{"formula": "CdGa2SiO6", "sg": "R3", "xc": "MACE-MPA-0 (machine-learned potential)", "volume [Å³/atom]": 10.2}
{"formula": "Au3TaTe4", "sg": "P-42m", "xc": "r2SCAN", "lattice parameter a [Å]": 6.166, "cell parameter along the c axis [Å]": 6.075, "calculated density [g/cm^3]": 9.219, "nearest-neighbor distance averaged over all atoms [Å]": 2.718, "min. Ta–1NN distance [Å]": 2.654, "distance from Ta to its farthest first-shell neighbor [Å]": 3.038}
{"formula": "La3AsS3", "sg": "P21/m", "case": "-1.6% uniaxial strain along [001]", "xc": "r2SCAN", "computed minimum vertical band gap [eV]": 0.567}
{"formula": "IrGe", "sg": "P63/mmc", "xc": "PBEsol", "E_form [eV atom⁻¹]": -0.27, "observed": "IrGe (Pnma): formation enthalpy -66.21 kJ/mol (direct synthesis calorimetry)"}
{"formula": "TaTiW2", "sg": "Fm-3m", "xc": "vdW-DF2", "volume [Å³/atom]": 17.5}
{"formula": "La2MnZnAs2S2", "sg": "P-4m2", "xc": "AM05", "total magnetic moment per atom [μB/atom]": 0.00}
{"formula": "Ca2MgRhO6", "sg": "R-3", "case": "-1.2% equibiaxial strain in (0001)", "xc": "HSE06", "remark": "not the ground state", "total magnetic moment per atom [μB/atom]": 0.30}
{"formula": "In3Al2Sb5", "sg": "R3m", "xc": "M08-SO", "energy at which optical absorption first reaches 10 per micrometre [eV]": 2.922, "R at 589 nm [%]": 29.52, "refractive index at a wavelength of 589 nm": 3.379, "imaginary refractive index (589 nm)": 0.008, "refractive index at a wavelength of 193 nm": 1.741, "imaginary refractive index (193 nm)": 2.961}
{"formula": "Al9In3N2", "sg": "P-3m1", "xc": "HSEsol", "computed bandgap [eV]": 0.00}
{"formula": "Na2SrCdSb2", "sg": "P-4m2", "xc": "PET-OMAD-S (machine-learned potential)", "C44 [GPa]": 6.15, "Voigt-Reuss-Hill Poisson ratio ν_VRH": 0.303, "longitudinal wave speed cL in a polycrystal [km s⁻¹]": 2.897, "aggregate shear-wave velocity VS [km s⁻¹]": 1.541, "elastic Debye temperature θD [K]": 162.5}
{"formula": "ordered Cd0.75Zn0.25S", "sg": "R-3m", "case": "4 GPa", "xc": "SCAN", "computed minimum vertical band gap [eV]": 0.521}
{"formula": "KNbO3", "sg": "P4mm", "case": "[110], [001] shear strain component = +5.4%", "xc": "GW (G₀W₀@r²SCAN)", "computed minimum vertical band gap [eV]": 4.592}